Simulation summary

compound & space group & system & theory & remark & enthalpy of formation [eV/atom] & observed \\
\hline
A15 Cr3Pt & - & - & RPA@r²SCAN & - & -0.07 & - \\
O8 Sc1 Te2 Tl1 & #164 & - & MACE-MPA-0 (machine-learned potential) & - & -1.53 & - \\
CoNi5In2 & I4/mmm & - & optB88-vdW & doubtful: it includes the strain energy of another functional's geometry & 0.09 & - \\
S5 Te1 Zn6 & #146 & - & DFT-r2SCAN & - & -0.88 & - \\
Pd2 Si1 & #139 & - & SevenNet-0 (machine-learned potential) & doubtful: it relaxed to a cell whose proportions differ from the given one's by over 8% & -0.56 & Pd2 Si1 (P-62m): formation enthalpy = -240 kJ/mol, or -0.828 eV/atom (298 K) \\
Ba3 Co1 & #65 & - & DFT-PBEsol & - & 0.29 & - \\
Fe2 Ga2 Ir2 Nb1 Zr1 & #115 & - & MACE-MPA-0 (machine-learned potential) & - & -0.42 & - \\
Co1 Ni2 Pt1 Si4 & #38 & ordered Amm2 structure with 60% unlike-atom pairs & DFT-PBEsol & doubtful: it relaxed to a cell whose proportions differ from the given one's by over 8% & -0.41 & - \\
Co5 Pd1 & #164 & - & DFT-r2SCAN & - & 0.05 & - \\
ordered Cd0.75Hg0.25Te & #7 & - & DFT-PBEsol & - & -0.32 & - \\
ordered Cd0.8Mg0.2Se & #82 & - & DFT (LDA) & doubtful: it includes the strain energy of another functional's geometry & -0.66 & - \\
Mg1 Si2 Sr1 Zn1 & #131 & - & DFT (LDA) & - & -0.35 & - \\
Cl3 F1 Mn1 Tl2 & #71 & - & r²SCAN+rVV10 & not the ground state; doubtful: it includes the strain energy of another functional's geometry & -1.67 & - \\
Rh2 W1 & #139 & - & MACE-MPA-0 (machine-learned potential) & - & -0.17 & - \\
NiTiO3 (nickel titanium oxide) & #155 & ordered R32 structure with 88% unlike-atom pairs & DFT-r2SCAN & not the ground state & -2.48 & NiTiO3 (R-3): formation enthalpy = -1202 kJ/mol (298 K, Kubaschewski's thermochemical tables) \\
Ba2 Bi1 Lu1 O6 & #148 & - & DFT (LDA) & doubtful: it includes the strain energy of another functional's geometry & -2.77 & - \\
Ba1 Mg1 O6 Ta1 Y1 & #216 & - & MACE-MPA-0 (machine-learned potential) & - & -3.04 & - \\
Pb3HgSe4 & P4/mmm & - & DFT-PBEsol & - & -0.40 & - \\
Al1 Ga1 P1 Sb1 & #26 & - & WC & - & -0.27 & - \\
Ta3NbRu2 & P-1 & - & MACE-MPA-0 (machine-learned potential) & - & -0.28 & - \\
C1 F2 Y2 & #164 & - & DFT-PBEsol & - & -2.47 & - \\
Ga1 Pt2 Sc3 & #71 & - & SCAN+rVV10 & doubtful: it includes the strain energy of another functional's geometry & -1.26 & - \\
Cu2 Pd4 Si1 Y1 & #166 & - & DFT-PBEsol & - & -0.55 & - \\
Ti2TaMoCu2 & P4mm & - & DFT-r2SCAN & - & -0.15 & - \\